Computed values

crystal	symmetry	system	expt.	theory	volume [Å³ per atom]
trigonal CaMg2Sb2	P-3m1	+0.5% uniaxial strain along [11-20]	unstrained CaMg2Sb2 (P-3m1): volume 28.51 Å³/atom (diffraction)	PET-OMAD-S+D3(BJ) (machine-learned potential)	26.4